PBEsol predicts that monoclinic SrN₆ [P2₁/m, no. 11] has a volume of 14.0 Å³ per atom.
PET-OMat-S (machine-learned potential) gives rhombohedral ZnAlSbSe [R3m, no. 160] a shear modulus (Hill average) of 26.09 GPa, a Young's modulus (Hill average) of 66.37 GPa, an elastic constant C11 of 84.16 GPa, an elastic constant C12 of 30.45 GPa, an elastic constant C13 of 26.72 GPa and an elastic constant C33 of 101.3 GPa.
r2SCAN gives trigonal Ti₈Al₄CN₃ [P3̄m1, no. 164] (-1% strain applied along the [11̄00] axis) a lattice constant a of 2.978 Å, a lattice constant c of 27.34 Å, a density of 4.283 g/cm³, a mean distance to the nearest neighbour of 2.263 Å, a shortest distance from Al to its first shell of neighbours of 2.821 Å and a longest distance from Al to its first shell of neighbours of 3.004 Å.
PBEsol predicts that Co4Pd3 [R-3m] has a net magnetic moment of 1.13 μB per atom.
r2SCAN+D3(BJ) predicts that monoclinic C₇H₈S [P2₁, no. 4] ((010) plane strained biaxially by +3.6%, remaining dimensions unchanged) has an energy relative to the unstrained cell of 1.217 meV/atom and a mean in-plane stress, positive in tension of 0.434 GPa.
mBEEF predicts that triclinic CuAgN₂C₂O₂ [P1̄, no. 2] (P1̄ atomic arrangement with 100% mixed pairs) (remark: doubtful: it includes the strain energy of another functional's geometry) has an energy relative to the C2/m order of -7.264 meV/atom.
PET-OMat-S (machine-learned potential) predicts that trigonal HfAlNbN₃ [P3m1, no. 156] has a lowest optical phonon at the zone centre (negative if imaginary) of 133.9 cm⁻¹.
Experimentally, unstrained Ag2ZnSiS4 (Pc) has an optical gap of 3.28 eV (at an unstated temperature, by diffuse reflectance spectroscopy). HSE06 gives Ag2ZnSiS4 [I-4] (-4.5% biaxial strain in the (001) plane) a calculated band gap of 2.90 eV.
rev-vdW-DF2 gives trigonal Hf₄SnS₉Se [P3m1, no. 156] a mean electron effective mass of 0.55 electron masses.
LDA predicts that orthorhombic TiAlMo₅ [Fmm2, no. 42] (under an applied pressure of 1.5 GPa) has a density of states within about 0.2 eV of the Fermi level of 0.709 states/eV per atom.
PBEsol gives parawollastonite-type CdSiO₃ (+2% strain applied along the [010] axis) (remark: without LO-TO splitting) a highest zone-center phonon frequency of 1075 cm⁻¹.
LAK gives tetragonal MnFe₅Al₆ [P4/mmm, no. 123] (remark: doubtful: the cells may be in different spin or electronic states, so their differences needn't come from the stated change) a density of states within about 0.4 eV of the Fermi level of 0.813 states/eV per atom and a spin polarisation near the Fermi level of -54.99 %.
GW (G0W0 from r2SCAN) predicts that BaPdS3 [P63/mmc] has a calculated smallest direct gap of 1.364 eV.
r2SCAN gives tetragonal Ba₂In₇Sn [P4̄m2, no. 115] (-1.5% strain along [110], no Poisson relaxation) (remark: doubtful) a density of states within about 0.2 eV of the Fermi level of 0.252 states/eV per atom.
PBEsol predicts that orthorhombic Nb₅Ag [Cmmm, no. 65] (-1.6% strain applied along the [001] axis) has a calculated band gap of 0.00 eV.
HSE06+D3 gives ZrSnPtS6 [P3m1] (-0.5% biaxial strain in the (0001) plane) a calculated band gap of 1.41 eV.
r2SCAN predicts that Ag3GeF7 [R3m] has a formation energy of -1.77 eV per atom.
r2SCAN predicts that tetragonal Al₂SSe₂ [I4₁md, no. 109] has a volume of 27.3 Å³ per atom.
r2SCAN predicts that NaFe2BiO6 [R3] (spins ferromagnetic) has a lattice constant a of 5.379 Å, a lattice constant c of 13.06 Å, a density of 6.696 g/cm³ and a mean distance to the nearest neighbour of 1.980 Å.
PBEsol gives PbZnSe2 [I-42d] a mean electron effective mass of 0.32 electron masses.
MACE-MPA-0 (machine-learned potential) gives cubic In₆Al₂O [Fm3̄m, no. 225] a lowest optical phonon at the zone centre (negative if imaginary) of -58.91 cm⁻¹.
PET-MAD-S 1.6 (machine-learned potential) predicts that trigonal RaPb₂P₂ [P3̄m1, no. 164] (remark: without LO-TO splitting) has a highest zone-center phonon frequency of 230 cm⁻¹.
r2SCAN predicts that Pb5ZnS3Te3 [P3m1] has a formation energy of -0.51 eV per atom.
PET-MAD-S 1.6 (machine-learned potential) gives BaSrMg2Ag2 [Cmcm] a volume of 29.7 Å³ per atom.